DFT results

According to optB88-vdW, ordered Cd0.5Hg0.5Se0.25S0.5Te0.25 [Pm, monoclinic] (remark: without LO-TO splitting) has a highest-frequency Γ mode without LO–TO splitting of 248 cm-1.

At the r2SCAN+rVV10 level, GeSc2Te4 [R-3m, rhombohedral] (remark: without LO-TO splitting) shows a highest-frequency Γ mode without LO–TO splitting of 250 cm-1.

According to SevenNet-l3i5 (machine-learned potential), Mg2CdHgZnSe5 [Cm] (remark: without LO-TO splitting) has a highest-frequency Γ mode without LO–TO splitting of 279 cm-1.

According to HSE06, SrZn2GaSi [I4mm] (+0.8% uniaxial strain along [100]) (remark: without LO-TO splitting) has a highest-frequency Γ mode without LO–TO splitting of 312 cm-1.

According to PBEsol, half-Heusler BiFeNb [F-43m, cubic] (remark: without LO-TO splitting) has a highest-frequency Γ mode without LO–TO splitting of 250 cm-1.

According to PET-MAD-S 1.6 (machine-learned potential), Al5AgY3 [P-62m, hexagonal] (remark: without LO-TO splitting) has a highest-frequency Γ mode without LO–TO splitting of 290 cm-1.

At the vdW-DF3-opt1 level, AlIn2BAs4 [Amm2, orthorhombic] (pressurized to 4 GPa) (remark: without LO-TO splitting) shows a highest-frequency Γ mode without LO–TO splitting of 557 cm-1.

At the r²SCAN level, HgPb2SSe2 [Imm2, orthorhombic] (remark: without LO-TO splitting) shows a highest-frequency Γ mode without LO–TO splitting of 175 cm-1.

According to PET-OMAD-S (machine-learned potential), ZnNa2SiS2Se2 [Fmm2, orthorhombic] (remark: without LO-TO splitting) has a highest-frequency Γ mode without LO–TO splitting of 485 cm-1.

According to r²SCAN, AgNO3 [R-3c, rhombohedral] (strained +1.5% in shear between [0001] and [11-20]) (remark: without LO-TO splitting) has a highest-frequency Γ mode without LO–TO splitting of 1330 cm-1.

According to HSE06, Ru2MoHf3 [P4/mmm, tetragonal] (remark: without LO-TO splitting) has a highest-frequency Γ mode without LO–TO splitting of 228 cm-1.

According to PBEsol, Pb3Hg5S6Se2 [P3m1] (remark: without LO-TO splitting) has a highest-frequency Γ mode without LO–TO splitting of 269 cm-1.

At the MACE-MPA-0 (machine-learned potential) level, ordered Ba0.5Ca0.5Sr2InO [I4/mmm, tetragonal] (strained +3.38% in shear between [001] and [100]) (remark: without LO-TO splitting) shows a highest-frequency Γ mode without LO–TO splitting of 252 cm-1.

According to MACE-MPA-0 (machine-learned potential), Au2LaB2C [I4/mmm, tetragonal] (remark: without LO-TO splitting) has a highest-frequency Γ mode without LO–TO splitting of 1397 cm-1.

At the PBEsol level, ordered Hg0.25Zn0.75Se0.5Te0.5 [R3m, rhombohedral] ([1-100] axis strained uniaxially by +2%) (remark: without LO-TO splitting) shows a highest-frequency Γ mode without LO–TO splitting of 219 cm-1.

At the r²SCAN level, YCaSeS [R3m, rhombohedral] (remark: without LO-TO splitting) shows a highest-frequency Γ mode without LO–TO splitting of 277 cm-1.

According to PBEsol, ordered In0.75Al0.25P0.5As0.5 [Amm2, orthorhombic] (remark: without LO-TO splitting) has a highest-frequency Γ mode without LO–TO splitting of 365 cm-1.

According to r²SCAN, TlCs2Cl3 [Immm, orthorhombic] (biaxial ε∥ = +0.75%, (001) plane) (remark: without LO-TO splitting) has a highest-frequency Γ mode without LO–TO splitting of 128 cm-1.

At the PBEsol level, Zn5CdS4Se2 [P3m1, trigonal] (pressurized to 1 GPa) (remark: without LO-TO splitting) shows a highest-frequency Γ mode without LO–TO splitting of 344 cm-1.

According to WC, Na2KP [Pmmn, orthorhombic] (biaxial ε∥ = +1.5%, (001) plane) (remark: without LO-TO splitting) has a highest-frequency Γ mode without LO–TO splitting of 224 cm-1.

According to r²SCAN, PbAuCsTe2 [Cmme, orthorhombic] (with the lattice vectors of CsAuCdTe2) (remark: without LO-TO splitting) has a highest-frequency Γ mode without LO–TO splitting of 192 cm-1.

According to r2SCAN+D3(BJ)-ATM, ZrIn2MgN4 [I-42m, tetragonal] (remark: without LO-TO splitting) has a highest-frequency Γ mode without LO–TO splitting of 694 cm-1.

At the r²SCAN level, MoN2 [Fd-3m, cubic] (remark: without LO-TO splitting) shows a highest-frequency Γ mode without LO–TO splitting of 1180 cm-1.

According to r²SCAN, 2H-NiBaO3 ([0001] axis strained uniaxially by -2%) (remark: without LO-TO splitting) has a highest-frequency Γ mode without LO–TO splitting of 667 cm-1.

According to HSE06, ordered NbHfGe0.5Si0.5 [P4mm, tetragonal] (with the lattice vectors of Nb2Ti2GeSi) (remark: without LO-TO splitting) has a highest-frequency Γ mode without LO–TO splitting of 437 cm-1.

According to PBEsol, Ru2PbO6 [P-31m, trigonal] (with the lattice vectors of PbMn2O6) (remark: without LO-TO splitting) has a highest-frequency Γ mode without LO–TO splitting of 641 cm-1.

At the PET-MAD-S 1.6 (machine-learned potential) level, β-Sn3N4 (remark: without LO-TO splitting) shows a highest-frequency Γ mode without LO–TO splitting of 755 cm-1.

As measured, unstrained BN (hexagonal, AA' stacking, P63/mmc) has a highest zone-centre phonon of 1367 cm⁻¹ (infrared spectroscopy). According to LDA, w-BN (strained +1.12% in shear between [1-100] and [11-20]) (remark: without LO-TO splitting) has a highest-frequency Γ mode without LO–TO splitting of 1138 cm-1.

According to PBEsol, PtRh2ScB [P4/mmm, tetragonal] (remark: without LO-TO splitting) has a highest-frequency Γ mode without LO–TO splitting of 637 cm-1.

At the r2SCAN+D3(BJ) level, ordered Ga0.25Al0.75P0.75As0.25 [P3m1, trigonal] (remark: without LO-TO splitting) shows a highest-frequency Γ mode without LO–TO splitting of 467 cm-1.

According to PBEsol, GaAgRhIr [F-43m, cubic] (remark: without LO-TO splitting) has a highest-frequency Γ mode without LO–TO splitting of 223 cm-1.

According to PET-OMat-S (machine-learned potential), MnGa [Cmcm] (+2.4% shear strain between [100] and [010]) (remark: without LO-TO splitting) has a highest-frequency Γ mode without LO–TO splitting of 264 cm-1.